DFT results

## TiMoAl6 in C2/m, #12
PBEsol results
ΔE_f: -0.4 eV/atom

## FeCoRuGe in P3m1, #156, P3m1 order with 33% unlike pairs
LDA results
remark: doubtful: it includes the strain energy of another functional's geometry
ΔE_f: -0.1 eV/atom

## CsKH2Cl4 in I422, #97
PET-MAD-S 1.6 (machine-learned potential) results
ΔE_f: -1.4 eV/atom

## lanthanum ferrite in Pnma, #62
PBEsol results
ΔE_f: -2.5 eV/atom
measured: formation enthalpy -1351 kJ/mol (compiled experimental thermochemistry)